First-principles data

Crystal	Symmetry	System	Theory	Remark	Result	experimental value
garnet-type Al$_2$Co$_3$Si$_3$O$_{12}$	-	-	HSE06, on the structure from r2SCAN+U	-	ion-clamped dielectric constant 3.39	-
monoclinic Ga$_3$YN$_4$	Cm	-	r2SCAN	-	maximum directional lattice thermal conductivity at 300 K from the Boltzmann transport equation with r2SCAN 35.34 W/mK	-
cubic Bi$_5$Se$_8$	F$\bar{4}$3m	-	r2SCAN, with independent particles	-	film extinction coefficient at 193 nm 1.77; n (film, λ = 193 nm) 0.88; film thickness required to reach an optical density of 3 at 193 nm 65 nm	-
triclinic Mn$_7$P$_6$O$_{24}$	P$\bar{1}$	-	r2SCAN	-	B$_0$ 75 GPa	-
AgV3O8	P21/m	-	r2SCAN, of the electrons alone, at long wavelengths	-	birefringence 0.438; real part of the refractive index 2.478	-
tetragonal Fe$_3$YBa$_2$O$_8$	P4/mmm	-	r2SCAN+U	-	atomic volume 13.0 A^3/atom	-
gamma-P3N5	Imm2	-	r2SCAN	-	atomic volume 9.4 A^3/atom	volume 9.25 Å³/atom (diffraction)
Ca3YIn4	Im-3m	-	r2SCAN	-	crystal density 5.01 g/cm3; E$_{compound}$ − E$_{competing}$ phases 5 meV/atom; cohesion energy 3.09 eV atom⁻¹; DOS(E$_F$) 0.46 per eV per atom	-
monoclinic V$_3$O$_5$	P2/c	-	PBEsol+U, on the structure from r2SCAN+U, of the electrons alone, at long wavelengths	-	birefringence 0.419; real part of the refractive index 3.209	-
tetragonal ZnCuAgGeTe$_4$	I$\bar{4}$	-	HSE06	with a line 97% as strong at 222 cm⁻¹	strongest IR-active phonon frequency from the HSE06 hybrid functional 175 cm^-1	-
InNaSi$_2$O$_6$ pyroxene (11$\bar{1}$) surface	-	-	r2SCAN	-	ionisation energy 6.49 eV	-
tetragonal GeO$_2$	-	-	r2SCAN	-	m$_e$* 0.28 mₑ	-
rhombohedral CaGeTe$_2$	R$\bar{3}$m	-	HSE06	-	computed bandgap energy 2.08 eV	-
orthorhombic ZnBa$_2$Sb$_2$	Ibam	-	r2SCAN	-	crystal density 5.36 g/cm3; E$_{compound}$ − E$_{competing}$ phases -64 meV/atom; cohesion energy 3.21 eV atom⁻¹	-
Nb3C	Pmmn	-	r2SCAN, from the Fermi surface	-	directionally averaged Drude plasma energy 3.84 eV	-
monoclinic WK$_2$O$_4$	C2/m	-	r2SCAN+U	-	net spin moment 0.00 Bohr magnetons per atom	-
tetragonal Co$_5$SiB$_2$	I4/mcm	-	PBEsol	-	formation energy from the elements -0.40 eV atom⁻¹	-
tetragonal Hg$_3$CuSe$_4$	I$\bar{4}$2m	-	PBEsol	-	crystal density 7.81 g/cm3; E$_{compound}$ − E$_{competing}$ phases 23 meV/atom; DOS(E$_F$) 0.40 per eV per atom	-
PrAlGe	I41md	-	r2SCAN	-	B$_0$ 81 GPa	bulk modulus 81.4 GPa (synchrotron powder XRD in a diamond anvil cell)
orthorhombic VCa$_3$O$_6$	Cmc2$_1$	-	r2SCAN, for one domain at 0 K	-	unsigned longitudinal piezoelectric modulus d in the c direction 0.0 pC/N	-
monoclinic CdCu$_2$SiTe$_2$Se$_2$	C2	-	r2SCAN+rVV10	-	BTE-calculated LTC along the a axis at 300 K using r2SCAN 3.20 W/mK; b-axis κ$_l$ at T = 300 K obtained by solving the BTE with the r²SCAN functional 3.78 W/mK; lattice thermal conductivity along the c axis at 300 K (BTE, r2SCAN) 3.71 W/mK; r2SCAN BTE mean free path Λ$_{50}$ at 50% thermal conductivity accumulation at 300 K 133.6 nm; lattice contribution to the thermal conductivity at 300 K (directional average, single isotope per element, r2SCAN + BTE) 3.52 W/mK; τ$_{4ph}$⁻¹/τ$_{tot}$⁻¹ for heat-carrying modes (r2SCAN-BTE, T = 300 K) 16.6 %	-
monoclinic GaZnAgS$_3$	Cm	-	strained cells' stresses (r2SCAN)	-	longitudinal elastic constant c$_l$ (input to AMSET) 106 GPa	-
Cs3Ta(O2)4	I-42m	-	Boltzmann equation in r2SCAN	-	coherence fraction κ$_C$/(κ$_P$ + κ$_C$) at 300 K from r2SCAN BTE calculations 30.00 %; κ$_{ph}$ anisotropy (most conductive over least conductive direction) at T = 300 K in r2SCAN 1.05; lattice thermal conductivity along the least conductive direction at 300 K (r2SCAN) 0.71 W/mK; mean fractional phonon linewidth ⟨Γ/ω⟩ at T = 300 K from r²SCAN 7.0 %; average κ$_L$ at 300 K (BTE, r2SCAN) 0.72 W/mK	-
ordoñezite (ZnSb$_2$O$_6$)	-	-	r2SCAN, of the electrons alone, at long wavelengths	-	birefringence 0.082; real part of the refractive index 2.058	-
Zn2TeO5	P21	wavelength: 193, thickness: 1200, diameter: 40, bias: 3, gap: HSE06, bands: semilocal	a photodiode's simulation (drift-diffusion, with HSE06's gap and AMSET on r2SCAN's bands)	-	bandwidth (BW) as a photodiode 9.03 GHz; photodiode quantum efficiency (QE) at 193 nm 100 %; bandwidth-efficiency product 9.03 GHz; saturation current density J$_{sat}$ 1078.2 A/cm²	-
Ba2CuSi2O7	P-421m	-	r2SCAN+U	-	formation energy from the elements -2.90 eV atom⁻¹	-
triclinic WLuO$_4$	P$\bar{1}$	-	r2SCAN+U+rVV10	-	crystal density 9.56 g/cm3; E$_{compound}$ − E$_{competing}$ phases 110 meV/atom	-
monoclinic Al$_2$GaN$_3$	Cm	-	strained cells' levels (r2SCAN, without spin-orbit coupling)	-	hole deformation potential Ξ$_h$ 3.4 eV	-
rhombohedral Cd$_4$HgSe$_5$	R3m	-	r2SCAN's bands fitted to HSE06's (with spin-orbit coupling)	-	HSE06+SOC band gap of the bands used 0.91 eV	-
Cd2O(OH)2	P-3m1	-	r2SCAN	-	ion-clamped dielectric constant 3.96	-
rhombohedral TiCrN$_2$	R$\bar{3}$m	-	r2SCAN, with independent particles	-	film extinction coefficient at 193 nm 1.92; n (film, λ = 193 nm) 2.32; film thickness required to reach an optical density of 3 at 193 nm 54 nm	-
hexagonal GaTi$_3$C$_2$	P6$_3$/mmc	-	isotropic Eliashberg theory in r2SCAN	-	r2SCAN superconducting transition temperature from isotropic Eliashberg theory including any spin-orbit correction 0.0 K	-